r2SCAN meta-GGA gives Pd2HgAg (C2/m) (+2% biaxial strain in the (010) plane) a volume of 17.1 Å³ per atom.

SevenNet-0 (machine-learned potential) predicts that CaCu₅ (P6/mmm) has a volume of 15.2 Å³ per atom.

DFT (PBEsol) predicts that CaCo₂P₂ (I4/mmm) has a volume of 13.6 Å³ per atom.

PBE+D3(BJ) gives NbS₄Sb (P3m1) a volume of 20.7 Å³ per atom.

r2SCAN meta-GGA predicts that KPZn (P6₃/mmc) has a volume of 24.0 Å³ per atom. As measured, KPZn (P63/mmc) has a volume of 24.48 Å³/atom (diffraction).

MACE-MPA-0 (machine-learned potential) gives As₂CuGd (P4/nmm) a volume of 19.4 Å³ per atom.

r²SCAN+D3(BJ) predicts that GeSi2O6 (C222) has a volume of 14.4 Å³ per atom.

PET-OMat-S (machine-learned potential) gives CNNb₂ (Fd3̄m) a volume of 11.3 Å³ per atom.